Computed values

Crystal & Space group & Case & Method & Remark & Result & observed \\
\hline
CsCl-type RuZr & - & - & GGA-PBEsol & - & D(E) averaged from about 0.2 eV below to about 0.2 eV above E$_{F}$ 0.307 states/eV per atom; average v$_{F}$ 6.941 10⁵ m/s; melting temperature T$_{m}$ 2298 K & melting point = 2100 °C, or 2373 K (CsCl type) \\
YGa$_{3}$Al$_{4}$N$_{8}$ & Cm, monoclinic & - & MACE-MPA-0 (machine-learned potential) & without LO-TO splitting & top zone-centre optical mode 757 cm^-1 & - \\
GaAl$_{2}$P$_{3}$ & P3m1, trigonal & - & GGA-PBEsol & - & frequency of the lowest Γ-point optical mode (negative values denote imaginary frequencies) 78.73 cm^-1; average ε$_{∞}$ 9.061; long-wavelength refractive index n$_{∞}$ averaged over polarisation directions 3.010; double refraction (n$_{e}$ − n$_{o}$) -0.014 & - \\
3R-WS2 & R3m & - & DFT-LDA & - & bulk modulus 73 GPa & WS2 (P63/mmc): bulk modulus = 61 GPa \\
SnPbS2 & P4/mmm & - & GGA-PBEsol & - & frequency of the lowest Γ-point optical mode (negative values denote imaginary frequencies) -79.43 cm^-1 & - \\
Cd$_{2}$Bi$_{2}$O$_{7}$ & C2/m, monoclinic & - & GGA-PBE & - & Bi-site bond length averaged over the 4 nearest neighbours 2.049 angstrom & - \\
LaNbO$_{4}$ (lanthanum niobate) & Cmmm, orthorhombic & - & r2SCAN meta-GGA & - & conduction-band effective mass 0.82 mₑ & - \\
In$_{2}$Al$_{2}$N$_{3}$P & Pmm2, orthorhombic & +2.25% biaxial strain in the (001) plane & DFT-LDA & - & calculated energy band gap 0.00 eV & - \\
Li$_{2}$PbTa$_{2}$O$_{7}$ & I4/mmm, tetragonal & - & MACE-MPA-0 (machine-learned potential) & - & bulk modulus 114 GPa & - \\
CoPtNi$_{2}$ & Pmmm, orthorhombic & - & GGA-PBEsol & - & E$_{f}$ -0.03 eV per atom & - \\
Sn$_{3}$N$_{4}$ (tin nitride) & I$\bar{4}$3d, cubic & - & PET-OMat-S (machine-learned potential) & without LO-TO splitting & top zone-centre optical mode 681 cm^-1 & - \\
Mg$_{2}$HfGeO$_{6}$ & R3, rhombohedral & - & HSE06 hybrid DFT & - & calculated energy band gap 5.48 eV & - \\
hcp Pd & P63/mmc & - & GGA-PBEsol & - & unit cell dimension a 2.720 angstrom; lattice parameter c 4.559 angstrom; density 12.10 g cm⁻³; mean nearest-neighbour distance 2.720 angstrom; min. Pd–1NN distance 2.720 angstrom; d$_{max}$ from Pd to its first coordination shell 2.768 angstrom & Pd (fcc, Fm-3m): density = 12.03 g/cm³ (298 K) \\
PtAgCuAl & Pmmm, orthorhombic & -0.8% uniaxial strain along [010] & GGA-PBEsol & - & D(E) averaged from about 0.2 eV below to about 0.2 eV above E$_{F}$ 0.388 states/eV per atom; average v$_{F}$ 6.860 10⁵ m/s; strain energy 0.125 meV atom⁻¹; σ$_{uniaxial}$ (tensile > 0) -0.505 GPa & - \\
Ge$_{3}$N$_{4}$ (germanium nitride) & I$\bar{4}$3d, cubic & - & HSE06@PBE & - & calculated energy band gap 3.35 eV & - \\
NiPt$_{6}$Si & P4/mmm, tetragonal & - & GGA-PBE & doubtful & largest local magnetic moment (spin contribution) 0.612 μB & - \\
ordered Ge$_{0.5}$Sn$_{0.5}$Se$_{2}$ & - & two-dimensional (2D) nanosheet, +3.2% biaxial strain in its plane & GGA-PBEsol & - & calculated lowest direct bandgap 0.520 eV & - \\
ordered GeSe$_{0.5}$Te$_{0.5}$ & - & two-dimensional (2D) nanosheet, +1.5% biaxial strain in its plane & DFT-LDA & doubtful & conduction-band effective mass 0.19 mₑ & - \\
SrMgAgN & F$\bar{4}$3m, cubic & - & GGA-PBEsol & - & density 5.231 g cm⁻³; mean nearest-neighbour distance 2.889 angstrom; unit cell dimension a 6.671 angstrom; Sr-site bond length averaged over the 8 nearest neighbours 2.889 angstrom & - \\
KLiBi$_{2}$O$_{6}$ & R32, rhombohedral & - & SevenNet-l3i5 (machine-learned potential) & - & atomic volume 14.2 Å^3/atom & - \\
Ag (silver) & Fm$\bar{3}$m, cubic & - & GGA-PBEsol & - & atomic volume 16.6 Å^3/atom & volume = 17.05 Å³/atom (293 K, diffraction) \\
wurtzite zinc selenide & - & - & Stillinger-Weber (force field) & - & frequency of the lowest Γ-point optical mode (negative values denote imaginary frequencies) 77.06 cm^-1 & - \\
Ag$_{2}$Sb & R$\bar{3}$m, rhombohedral & - & GGA-PBEsol & - & atomic volume 19.9 Å^3/atom & - \\
MnFePt & Cm & - & vdW-DF & - & net magnetic moment μ 0.00 μ_B/atom & - \\